Q: What does MS-B86bl give for Ca2RuN2 [I4/mmm]?
A: The volume is 16.6 Å³/atom.

Task: estimate the LDA result for Ti4CN3 [Pmmm].
Answer: volume 9.3 Å³/atom

Task: estimate the PET-OMat-S (machine-learned potential) result for MgV2O6 [C2/m] (-2.4% (010) biaxial strain).
Answer: volume 13.3 Å³/atom
In the lab, unstrained MgV2O6 (C2/m) shows a volume of 11.28 Å³/atom (diffraction).

Task: estimate the HSE06 result for WMoIrCo [Pmmm] (+1.2% (001) biaxial strain).
Answer: volume 13.9 Å³/atom

Task: estimate the r2SCAN result for Ag2Te2Se [C2/m].
Answer: volume 26.4 Å³/atom

Q: What does optB88-vdW give for Pb2ZrTiO6 [Cm]?
A: The volume is 13.9 Å³/atom.

Q: What does HSE06 give for CaMg2Pd2 [I4/mmm]?
A: The volume is 21.2 Å³/atom.

Q: What does HSE06 give for Ag2HgGeSe2Te2 [Fmm2] (+3% uniaxial strain along [100])?
A: The volume is 29.9 Å³/atom.

Q: What does HSE06 give for MoW2N3 [R32]?
A: The volume is 10.0 Å³/atom.

Task: estimate the LDA result for NaTlO [R-3m].
Answer: volume 17.3 Å³/atom

Task: estimate the MACE-MPA-0 (machine-learned potential) result for SnB2ZrS3O3 [P1].
Answer: volume 16.9 Å³/atom

Q: What does r2SCAN give for PdNi4AlP [P4/mmm]?
A: The volume is 11.9 Å³/atom.

Q: What does r2SCAN give for Zr4RuCu [Cmmm] (-1% (100) biaxial strain)?
A: The volume is 19.0 Å³/atom.

Task: estimate the HSEsol result for LaPdZn2Si [Imm2].
Answer: volume 18.5 Å³/atom

Q: What does r²SCAN+rVV10 give for MgYIr2Ga2 [P-3m1]?
A: The volume is 17.4 Å³/atom.

Q: What does HSE06 give for GaSb [Cmc21]?
A: The volume is 28.9 Å³/atom.

Task: estimate the r²SCAN+D3(BJ) result for SrZrO3 [R-3].
Answer: volume 14.8 Å³/atom
As measured, SrZrO3 (Pnma) has a volume of 13.79 Å³/atom (diffraction).

Q: What does PET-OMat-S (machine-learned potential) give for Y4Co4SiGe3 [I4mm]?
A: The volume is 18.1 Å³/atom.

Q: What does PET-OMAD-S (machine-learned potential) give for Zr2HgI2Br2 [C2/m]?
A: The volume is 31.8 Å³/atom.

Q: What does LDA give for CaGe2Br6 [R-3m]?
A: The volume is 27.9 Å³/atom.

Q: What does PBEsol give for TaPd5 [C2/m]?
A: The volume is 14.8 Å³/atom.

Q: What does r2SCAN give for La3SnO [Pm-3m] (+1.6% (001) biaxial strain)?
A: The volume is 26.5 Å³/atom.

Task: estimate the HSE06 result for MgLaCu2 [Fm-3m] (+3.6% biaxial strain in the (111) plane).
Answer: volume 21.6 Å³/atom

Q: What does BEEF-vdW give for Ag4CuNCl2 [Immm]?
A: The volume is 21.4 Å³/atom.

Q: What does PBEsol give for AuBiOS [Cmme]?
A: The volume is 18.0 Å³/atom.

Q: What does HSEsol give for Hf2V3Co [R-3m]?
A: The volume is 15.0 Å³/atom.

Task: estimate the HISS result for HfTi2N2 [Immm] (under 10 GPa).
Answer: volume 11.6 Å³/atom

Q: What does PET-OMat-S (machine-learned potential) give for Mg3ZnZr4Bi4 [I4mm]?
A: The volume is 24.7 Å³/atom.

Task: estimate the SCAN result for 4H-Ge [P63/mmc] (+3.6% (11-20) biaxial strain).
Answer: volume 24.3 Å³/atom
Experiment gives unstrained Ge (Fd-3m) a volume of 22.63 Å³/atom (298 K, diffraction).

Task: estimate the PET-OMat-S+D3(BJ) (machine-learned potential) result for PS2 [C2/m].
Answer: volume 18.6 Å³/atom

Task: estimate the vdW-DF3-opt1 result for CaNiC2 [Amm2].
Answer: volume 12.2 Å³/atom

Q: What does PBEsol give for Al2Ga2SnAs2Se [C2]?
A: The volume is 24.7 Å³/atom.